C10H16MgO14 (P2/m): calculated and measured properties

Volume. Calculations give 8.76 Å³/atom with r²SCAN+rVV10. Measurements give 9.13 Å³/atom (150 K, diffraction).